Calculations on layered lithium iron(III) oxide with r²SCAN+U yield a formation energy of -1.9 eV/atom. Experiment gives LiFeO2 (alloy, Fm-3m) a formation enthalpy of -750.7 kJ/mol (solution calorimetry).
With r2SCAN, we obtain for tetragonal As2SeSr4 (space group I-42d) a formation energy of -1.7 eV/atom.